DFT results

Calculations on B1 Nb1 O4 in I-4 with GGA-PBEsol yield an E_form of -2.53 eV per atom. With r²SCAN, we obtain for Nb1 Ru2 Ta3 in Amm2 an electronic density of states near the Fermi level (within about 0.4 eV) of 0.722 states/eV per atom and a maximum phonon frequency at Γ (simulation cell) of 249.3 cm⁻¹. Calculations on Ba2 Br1 P1 in R-3m (with the lattice vectors of Ba2PCl) with HSE yield a calculated smallest valence-to-conduction band gap at the same k-point of 1.712 eV. Calculations on Hf1 Ir1 Ru1 Si2 in I-4m2 with HISS yield a frequency of the lowest Γ-point optical mode (negative values denote imaginary frequencies) of 72.93 cm⁻¹. Calculations on W in Im-3m (+0.75% uniaxial strain along [110]) with PET-MAD-S 1.6 (machine-learned potential) yield a V/N of 16.0 Å^3/atom. When unstrained W (Im-3m) is measured, the volume is 15.85 Å³/atom (diffraction). With GGA-PBEsol, we obtain for Ce3 Cr1 N1 in Pm-3m (remark: doubtful) a theoretical density of 7.469 g/cm3, an average distance from each atom to its closest neighbor of 2.579 Å, an a of 4.764 Å and an average distance from the Cr site to its 12 nearest neighbors of 3.369 Å. With WC, we obtain for Pb3Ge5 in Amm2 an electronic density of states near the Fermi level (within about 0.2 eV) of 0.200 states/eV per atom. Calculations on Pd1 Rh2 Si2 in P4/mbm with GGA-PBEsol yield an E_form of -0.79 eV per atom. With r²SCAN, we obtain for BaCaW2O8 in I-4m2 a V/N of 17.3 Å^3/atom. With rVV10, we obtain for Hf2 Se6 Ti1 in P-3m1 a V/N of 24.7 Å^3/atom. With GGA-PBEsol, we obtain for SrCrGe in P4/nmm (remark: not the ground state; without LO-TO splitting) an ω_max(Γ) of 258 cm⁻¹. With r²SCAN, we obtain for H4 Pt1 Sr1 in Immm an average high-frequency dielectric constant of 4.841 and an orientationally averaged refractive index in the long-wavelength limit of 2.200. Calculations on Au1 Ru2 Y3 in P4/mmm with GGA-PBEsol yield a V/N of 20.0 Å^3/atom. With PET-OMat-S (machine-learned potential), we obtain for Au3 K1 Na2 P1 Sb1 in R3m (under biaxial strain of -0.8% in the (0001) plane) a strain energy per atom of 0.477 meV/atom and an average in-plane stress (tensile positive) of -0.361 GPa. Calculations on IrSnSe4 in C2/m (-0.8% biaxial strain in the (100) plane) with vdW-DF3-opt2 yield a calculated energy gap of 0.00 eV. Calculations on Ba1 Ga1 N1 in P4/nmm with GGA-PBEsol (remark: doubtful: the cell is unstable against strain in DFT) yield a c11 of 72.58 GPa, a c12 of 19.19 GPa, a c13 of 35.33 GPa, a c33 of 137.1 GPa and a c44 of -32.52 GPa. With HSE06+D3(BJ), we obtain for Nb1 S8 Ta2 Ti1 in Pmm2 (remark: doubtful: the cell isn't fully relaxed) a magnetic moment per atom of 0.09 μ_B/atom. Calculations on bcc tantalum (+2.25% shear, axes [110] and [001]) with HSE yield an electronic density of states near the Fermi level (within about 0.2 eV) of 1.072 states/eV per atom and an avg. Fermi velocity vF of 7.063 10⁵ m/s. With DFT-LDA, we obtain for Cu1 Si2 Zr1 in P4/nmm (with the lattice vectors of ZrCuGe2) an electronic density of states near the Fermi level (within about 0.2 eV) of 0.423 states/eV per atom. With EAM (force field), we obtain for Co2 Cu1 Zr2 in Immm a V/N of 15.3 Å^3/atom. Calculations on monoclinic hafnium molybdate in C2/c (under biaxial strain of +2% in the (001) plane) with HSE yield a calculated energy gap of 4.40 eV. Calculations on Hg1 Pb3 Se1 Te3 in Amm2 with PET-OMAD-S (machine-learned potential) yield a bulk modulus of 26 GPa. With GGA-PBEsol, we obtain for rock-salt InN in Fm-3m (-1.5% uniaxial strain along [110]) (remark: without LO-TO splitting) an ω_max(Γ) of 298 cm⁻¹. When InN (F-43m) is measured, the highest zone-centre phonon is 457 cm⁻¹ (film, Raman scattering). Calculations on Rh1 V1 in Cmmm with BEEF-vdW (remark: doubtful: it includes the strain energy of another functional's geometry) yield an E_form of -0.36 eV per atom.